Simulation summary

Task: estimate the PBEsol result for monoclinic TaTi$_{2}$MgN$_{5}$ (Cm).
Answer: magnetization M 0.00 μ_B/atom

Q: What does HSE06 give for orthorhombic Nb$_{2}$Hf$_{4}$O$_{13}$ (Ima2)?
A: The computed minimum vertical gap between the valence and conduction bands is 3.64 eV, the mass density is 9.23 g/cm^3 and the energy relative to the most stable decomposition products is 62 meV/atom.

Q: What does r²SCAN give for tetragonal HfRa$_{2}$O$_{4}$ (I4/mmm)?
A: The E$_{f}$ is -3.30 eV/atom.

Task: estimate the HSE06 result for monoclinic SnBr$_{4}$ (stannic bromide) (P2$_{1}$/c).
Answer: computed minimum vertical gap between the valence and conduction bands 3.65 eV

Task: estimate the r²SCAN result for cubic cuprous telluride.
Answer: mass density 7.39 g/cm^3, energy relative to the most stable decomposition products 168 meV/atom and cohesive energy 3.26 eV/atom
Experiment gives Cu2Te (hexagonal, P6/mmm) a density of 7.27 g/cm³. Experiment gives Cu2Te (phase not stated) a cohesive energy of 3.18 eV per atom (heats of formation).

Task: estimate the HSE06 result for orthorhombic Sn$_{4}$InCs$_{3}$ (Cmc2$_{1}$).
Answer: computed band gap 1.21 eV

Task: estimate the r²SCAN result for hexagonal Rh$_{3}$Mn$_{3}$CeAs$_{4}$ (P-6m2).
Answer: atomic volume 16.4 Å3/atom

Q: What does PBE give for NbGa3 (I4/mmm)?
A: The mass density is 7.79 g/cm^3, the energy relative to the most stable decomposition products is -19 meV/atom, the cohesive energy is 4.02 eV/atom and the total DOS at the Fermi energy is 0.178 per eV per atom.

Task: estimate the r2SCAN+rVV10 result for hexagonal LaHBr$_{2}$ (P6$_{3}$/mmc).
Answer: atomic volume 25.4 Å3/atom

Task: estimate the r²SCAN result for cubic AlFeNi$_{2}$ (Fm-3m).
Answer: G 42 GPa and elastic modulus 116 GPa

Task: estimate the r²SCAN result for CaLa2Cu2O6 (I4/mmm).
Answer: E$_{f}$ -2.55 eV/atom

Q: What does r²SCAN give for orthorhombic NiMgSi$_{2}$ (Cmcm)?
A: The computed band gap is 0.00 eV.

Q: What does r2SCAN+U give for monoclinic Ti$_{2}$F$_{5}$ (C2/c)?
A: The magnetization M is 0.43 μ_B/atom.

Q: What does r2SCAN+U give for monoclinic Cr$_{2}$Sr$_{3}$O$_{8}$ (C2)?
A: The atomic volume is 13.8 Å3/atom.
In experiments on Cr2Sr3O8 (R-3m), the volume is 13.89 Å³/atom (diffraction).

Task: estimate the PBE result for cubic TcW$_{3}$ (Pm-3n).
Answer: E$_{f}$ 0.05 eV/atom

Task: estimate the PBEsol, harmonic result for BaLa2Mo2O3N4 (I4/mmm).
Answer: PBEsol frequency of the lowest zone-center optical mode (imaginary given as negative) 73 1/cm, ω$_{max}$(Γ) (PBEsol, no NAC) 586 1/cm, lowest phonon frequency at cell-doubling q-points (PBEsol, negative if imaginary) 16 1/cm, GGA-PBEsol frequency of the leading phonon instability (negative, 0 if absent) 0 1/cm, maximum phonon frequency (PBEsol) 832 1/cm and average phonon frequency (PBEsol) 314 1/cm

Task: estimate the r²SCAN result for orthorhombic Ni$_{3}$Co$_{2}$YSi$_{3}$ (Cmcm).
Answer: atomic volume 13.3 Å3/atom

Task: estimate the r2SCAN+U result for tetragonal CrInFeF$_{6}$ (I-4m2).
Answer: atomic volume 14.5 Å3/atom

Task: estimate the r²SCAN result for Li2CuNiO4 (I-4m2).
Answer: magnetization M 0.00 μ_B/atom

Q: What does r²SCAN give for BiV2O6 (C2/m)?
A: The atomic volume is 12.0 Å3/atom.

Task: estimate the r2SCAN+U result for Cs12Cr5O16F7 (R3) (remark: the magnetic order is undecided).
Answer: magnetization M 0.07 μ_B/atom

Task: estimate the r²SCAN result for TbCu4Au (F-43m) (remark: 4f moments left out).
Answer: magnetization M 0.00 μ_B/atom

Q: What does r2SCANh give for orthorhombic Al$_{4}$BaS$_{7}$ (Fmm2)?
A: The computed minimum vertical gap between the valence and conduction bands is 3.89 eV, the mass density is 2.85 g/cm^3 and the energy relative to the most stable decomposition products is 9 meV/atom.

Task: estimate the r2SCAN+rVV10 result for orthorhombic CuSO$_{4}$ (copper sulphate) (Cmcm).
Answer: mass density 4.08 g/cm^3, energy relative to the most stable decomposition products 14 meV/atom and cohesive energy 4.35 eV/atom
Experiment gives CuSO4 (Pnma) a cohesive energy of 4.1201 eV per atom (298 K). Experiment gives CuSO4 (chalcocyanite, Pnma) a density of 3.89 g/cm³ (calculated from the cell, X-ray cell).